Computed values

anatase titanium dioxide, ε_biax = +1% in the (001) plane by PET-OMat-S (machine-learned potential) → mean lattice thermal conductivity at 300 K 5.619 W/(m K), lattice thermal conductivity across the c axis at 300 K 6.746 W/(m K), lattice thermal conductivity along the c axis at 300 K 3.366 W/(m K), mean lattice thermal conductivity at 300 K with a single isotope of each element 5.628 W/(m K); vs observed: TiO2 (I41/amd): thermal conductivity = 13.9 W/(m K) (film, 345 nm, in the basal plane, 295 K, beam-offset time-domain thermoreflectance), thermal conductivity = 4.3 W/(m K) (film, 345 nm, along c, 295 K, time-domain thermoreflectance); TiO2 (anatase, I41/amd): thermal conductivity = 5.7 W/(m K) (300 nm polycrystalline sputtered film, through-thickness, electrical conductivity below 3 S/m, pulsed light heating thermoreflectance)
hexagonal LaCl3 (P63/m), -1.5% biaxial strain in the (0001) plane by PET-OMat-S (machine-learned potential) → mean lattice thermal conductivity at 300 K 1.925 W/(m K), lattice thermal conductivity across the c axis at 300 K 1.617 W/(m K), lattice thermal conductivity along the c axis at 300 K 2.540 W/(m K), mean lattice thermal conductivity at 300 K with a single isotope of each element 1.938 W/(m K)
bromellite (beryllium oxide) by PET-OMat-S (machine-learned potential) → mean lattice thermal conductivity at 300 K 297.5 W/(m K), lattice thermal conductivity across the c axis at 300 K 298.1 W/(m K), lattice thermal conductivity along the c axis at 300 K 296.4 W/(m K), mean lattice thermal conductivity at 300 K with a single isotope of each element 303.3 W/(m K); vs observed: thermal conductivity = 260 W/(m K) (beryllia, 298 K), thermal conductivity = 370 W/(m K) (bromellite, in the basal plane), thermal conductivity = 272 W/(m K) (300 K, 99.5% BeO)
cubic zinc telluride by DFT (PBEsol) → mean lattice thermal conductivity at 300 K 22.22 W/(m K), mean lattice thermal conductivity at 300 K with a single isotope of each element 23.48 W/(m K); vs observed: thermal conductivity = 0.18 W/(cm K) (300 K, lattice part)
ZnAl2O4 spinel (Fd-3m), at 6 GPa by PET-OMat-S (machine-learned potential) → mean lattice thermal conductivity at 300 K 28.14 W/(m K), mean lattice thermal conductivity at 300 K with a single isotope of each element 29.03 W/(m K); vs observed: ZnAl2O4 (Fd-3m) at ambient pressure: thermal conductivity = 27.3 W/(m K) (ceramic, 97.0% dense, xenon flash)
zinc-blende AlAs (F-43m), -2% biaxial strain in the (111) plane by PET-MAD-S 1.6+D3(BJ) (machine-learned potential) → mean lattice thermal conductivity at 300 K 90.90 W/(m K), lattice thermal conductivity across the c axis at 300 K 89.65 W/(m K), lattice thermal conductivity along the c axis at 300 K 93.39 W/(m K), mean lattice thermal conductivity at 300 K with a single isotope of each element 90.90 W/(m K); vs observed: unstrained AlAs (F-43m): thermal conductivity = 84 W/(m K) (bulk, approximate value), thermal conductivity = 0.8 W/(cm K) (300 K); unstrained AlAs (sphalerite, F-43m): thermal conductivity = 84 W/(m K) (300 K)
2H-CuO2Y by PET-OMat-S (machine-learned potential) → mean lattice thermal conductivity at 300 K 16.99 W/(m K), lattice thermal conductivity across the c axis at 300 K 14.10 W/(m K), lattice thermal conductivity along the c axis at 300 K 22.77 W/(m K), mean lattice thermal conductivity at 300 K with a single isotope of each element 17.10 W/(m K)
zinc-blende beryllium telluride by PET-OMAD-S (machine-learned potential) → mean lattice thermal conductivity at 300 K 88.39 W/(m K), mean lattice thermal conductivity at 300 K with a single isotope of each element 168.9 W/(m K)
InAl3As4 (P-43m) by PET-MAD-S 1.6 (machine-learned potential) → mean lattice thermal conductivity at 300 K 28.17 W/(m K), mean lattice thermal conductivity at 300 K with a single isotope of each element 28.24 W/(m K)
wurtzite zinc sulfide, wurtzite starting geometry by PET-MAD-S 1.6 (machine-learned potential) → mean lattice thermal conductivity at 300 K 40.25 W/(m K), lattice thermal conductivity across the c axis at 300 K 40.67 W/(m K), lattice thermal conductivity along the c axis at 300 K 39.42 W/(m K), mean lattice thermal conductivity at 300 K with a single isotope of each element 45.23 W/(m K); vs observed: ZnS (phase not stated): thermal conductivity = 0.27 W/(cm K) (300 K, pulse method); ZnS (wurtzite, P63mc): thermal conductivity = 27 W/(m K) (in the basal plane)
germanium carbide (R-3m), under uniaxial strain of +2% in the [1-100] direction by PET-MAD-S 1.6 (machine-learned potential) → mean lattice thermal conductivity at 300 K 93.65 W/(m K), lattice thermal conductivity across the c axis at 300 K 108.0 W/(m K), lattice thermal conductivity along the c axis at 300 K 64.86 W/(m K), mean lattice thermal conductivity at 300 K with a single isotope of each element 155.1 W/(m K)
cubic barium fluoride (Fm-3m) by PET-OMat-S+D3(BJ) (machine-learned potential) → mean lattice thermal conductivity at 300 K 6.920 W/(m K), mean lattice thermal conductivity at 300 K with a single isotope of each element 6.936 W/(m K); vs observed: thermal conductivity = 12 W/(m K) (fluorite, 300 K)
Na2O (Fm-3m) by PET-MAD-S 1.6 (machine-learned potential) → mean lattice thermal conductivity at 300 K 9.747 W/(m K), mean lattice thermal conductivity at 300 K with a single isotope of each element 9.748 W/(m K)
copper tantalum selenide (P-43m) by PET-OMAD-S (machine-learned potential) → mean lattice thermal conductivity at 300 K 4.316 W/(m K), mean lattice thermal conductivity at 300 K with a single isotope of each element 4.351 W/(m K)
GaAlAs2 (P3m1), at 8 GPa by PET-OMat-S+D3(BJ) (machine-learned potential) → mean lattice thermal conductivity at 300 K 26.19 W/(m K), lattice thermal conductivity across the c axis at 300 K 26.96 W/(m K), lattice thermal conductivity along the c axis at 300 K 24.64 W/(m K), mean lattice thermal conductivity at 300 K with a single isotope of each element 26.48 W/(m K); vs observed: Al0.5Ga0.5As (alloy, F-43m) at ambient pressure: thermal conductivity = 11 W/(m K) (alloy)
As2CaO6 (P-31m) by PET-OMAD-S (machine-learned potential) → mean lattice thermal conductivity at 300 K 13.27 W/(m K), lattice thermal conductivity across the c axis at 300 K 16.95 W/(m K), lattice thermal conductivity along the c axis at 300 K 5.930 W/(m K), mean lattice thermal conductivity at 300 K with a single isotope of each element 13.36 W/(m K)